TaPdTe3S (space group Cm) (lattice parameters set to PtPdTe3S values) was studied in rVV10, where its average DOS within approximately ±0.2 eV of the Fermi level equals 0.666 states/eV per atom.
Within WC, GaAl2P3 (space group Immm) is found to have an average DOS within approximately ±0.2 eV of the Fermi level of 0.434 states/eV per atom.
In2GaTe3 (space group P-3m1) (+2% biaxial strain parallel to (0001)) was studied in r²SCAN, where its average DOS within approximately ±0.2 eV of the Fermi level equals 0.390 states/eV per atom, its intraband plasma frequency ω_p (isotropic average) equals 4.902 eV, its intraband plasma energy for polarisation parallel to the basal plane equals 4.913 eV, its Drude plasma energy ħω_p along the c axis equals 4.880 eV, its orientation-averaged ρλ product equals 17.57 10⁻¹⁶ Ω m² and its basal-plane resistivity scaling figure of merit (ρ_0λ) equals 17.17 10⁻¹⁶ Ω m².
Within GGA-PBEsol, V2Au (space group C2/m) is found to have an average DOS within approximately ±0.2 eV of the Fermi level of 0.986 states/eV per atom, a Hill shear modulus of 62.34 GPa, a Hill Young's modulus E_H of 168.7 GPa, a Poisson's ratio (Hill) of 0.353, a polycrystalline longitudinal sound velocity of 4.872 km s⁻¹ and a v_t (polycrystal) of 2.322 km s⁻¹.
Within OFR2, Nb2GaC (niobium gallium carbide) (space group R3m) is found to have an average DOS within approximately ±0.2 eV of the Fermi level of 0.393 states/eV per atom and a mean carrier speed at the Fermi energy of 4.751 10⁵ m/s.
Within DFT-LDA, Mo2Ag2Cu (space group I4mm) (+1.6% uniaxial strain along [001]) is found to have an average DOS within approximately ±0.2 eV of the Fermi level of 0.713 states/eV per atom.
V2MoZn (space group P4/nmm) was studied in r²SCAN, where its average DOS within approximately ±0.2 eV of the Fermi level equals 0.699 states/eV per atom, its spin polarization near E_F equals 32.25 % and its highest spin moment of any atom equals 1.374 μB.
Within r2SCAN+rVV10, B5N4As (space group Imm2) is found to have an average DOS within approximately ±0.2 eV of the Fermi level of 0.016 states/eV per atom.
Zr2V2CN3 (space group Cmmm) was studied in optPBE-vdW, where its average DOS within approximately ±0.2 eV of the Fermi level equals 0.565 states/eV per atom.
Co2NiGa (space group F-43m) was studied in HSE, where its average DOS within approximately ±0.2 eV of the Fermi level equals 0.441 states/eV per atom, its spin polarization near E_F equals -43.17 % and its highest spin moment of any atom equals 2.160 μB.
TiMoPtAl3 (space group Amm2) was studied in OFR2, where its average DOS within approximately ±0.2 eV of the Fermi level equals 0.307 states/eV per atom.
Sr2Au (space group Fm-3m) (lattice parameters set to Ba2Au values) was studied in OFR2, where its average DOS within approximately ±0.2 eV of the Fermi level equals 1.068 states/eV per atom and its mean carrier speed at the Fermi energy equals 3.488 10⁵ m/s.
In the lab, MnAlGe (Cu2Sb type, P4/nmm) at ambient pressure shows an ordered moment of 1.7 μB (for Mn, M(I) site). Within HSE, Cu2Sb-type MnAlGe (space group P4/nmm) (at 10 GPa) is found to have an average DOS within approximately ±0.2 eV of the Fermi level of 0.320 states/eV per atom, a spin polarization near E_F of -43.25 % and a highest spin moment of any atom of 3.518 μB.
Within GGA-PBEsol, TiNbCo4Al2 (space group Pmm2) (remark: doubtful: the average over energy may be far from the value at the Fermi level itself, and can even change the other way) is found to have an average DOS within approximately ±0.2 eV of the Fermi level of 0.963 states/eV per atom.
AlBAsSb (space group R3m) was studied in OFR2, where its average DOS within approximately ±0.2 eV of the Fermi level equals 0.171 states/eV per atom and its mean carrier speed at the Fermi energy equals 3.881 10⁵ m/s.
CaLaCu (space group Cmcm) was studied in optB86b-vdW, where its average DOS within approximately ±0.2 eV of the Fermi level equals 1.143 states/eV per atom.
Within SCAN, LaTiPt2Al (space group I-4m2) is found to have an average DOS within approximately ±0.2 eV of the Fermi level of 0.981 states/eV per atom.
Within DFT-LDA, BaSrTiNbO6 (space group F-43m) (lattice parameters set to BaSrZrNbO6 values) is found to have an average DOS within approximately ±0.2 eV of the Fermi level of 0.240 states/eV per atom.
Within r²SCAN, CaRh2GaSi (space group I4mm) (at p = 5 GPa) is found to have an average DOS within approximately ±0.2 eV of the Fermi level of 0.388 states/eV per atom.
Within r²SCAN, PtCoO2 (space group R-3m) (+3% biaxial strain in the (10-10) plane) (remark: doubtful: the average over energy may be far from the value at the Fermi level itself, and can even change the other way) is found to have an average DOS within approximately ±0.2 eV of the Fermi level of 0.174 states/eV per atom.
Within GGA-PBEsol, Sn2GeC5 (space group Pm) is found to have an average DOS within approximately ±0.2 eV of the Fermi level of 0.252 states/eV per atom.
Au2Ga2Se3Te (space group R3m) was studied in r2SCAN+D4, where its average DOS within approximately ±0.2 eV of the Fermi level equals 0.344 states/eV per atom.
In experiments on LaFeO3 (orthorhombic perovskite, Pnma) at ambient pressure, the ordered moment is 4.6 μB (for Fe). Within r²SCAN, rhombohedral lanthanum ferrite (space group R-3c) (at p = 7.5 GPa) is found to have an average DOS within approximately ±0.2 eV of the Fermi level of 0.286 states/eV per atom, a spin polarization near E_F of -27.67 % and a highest spin moment of any atom of 3.791 μB.
Within GGA-PBEsol, V2MoCr (space group Fm-3m) (uniaxially strained by +1.5% along [110], zero transverse strain) is found to have an average DOS within approximately ±0.2 eV of the Fermi level of 0.825 states/eV per atom and a mean carrier speed at the Fermi energy of 5.204 10⁵ m/s.
Within HISS, Rb2In2PbSn (space group P4mm) (shear strain of +5.4% between the [001] and [110] directions) (remark: doubtful) is found to have an average DOS within approximately ±0.2 eV of the Fermi level of 0.161 states/eV per atom.
MnFeB2 (space group Imm2) was studied in HISS (remark: doubtful: a missing or small moment may come from starting with too little spin, or none), where its average DOS within approximately ±0.2 eV of the Fermi level equals 0.133 states/eV per atom.
CuAg2Sn (space group I4/mmm) was studied in HSE, where its average DOS within approximately ±0.2 eV of the Fermi level equals 0.235 states/eV per atom, its Hill shear modulus equals 13.74 GPa, its Hill Young's modulus E_H equals 39.16 GPa, its C11 equals 98.95 GPa, its C12 equals 97.88 GPa and its C13 equals 69.61 GPa.
Mn6N (space group P-31m) (-1.6% biaxial strain parallel to (0001)) was studied in r2SCAN+rVV10, where its average DOS within approximately ±0.2 eV of the Fermi level equals 0.995 states/eV per atom, its elastic strain energy equals 8.820 meV atom⁻¹ and its average in-plane stress (tensile positive) equals -9.284 GPa.
Within TPSS, TiIr5P (space group P4/mmm) (on the lattice of TiPt5P) is found to have an average DOS within approximately ±0.2 eV of the Fermi level of 0.564 states/eV per atom.
ZnSn (space group Pm-3m) was studied in LDA+SOC, where its average DOS within approximately ±0.2 eV of the Fermi level equals 0.461 states/eV per atom and its mean carrier speed at the Fermi energy equals 13.00 10⁵ m/s.
Within HSE, MgSnTe2 (space group R-3m) is found to have an average DOS within approximately ±0.2 eV of the Fermi level of 0.009 states/eV per atom.
Within WC, WMoRh6 (space group P-6m2) is found to have an average DOS within approximately ±0.2 eV of the Fermi level of 0.791 states/eV per atom.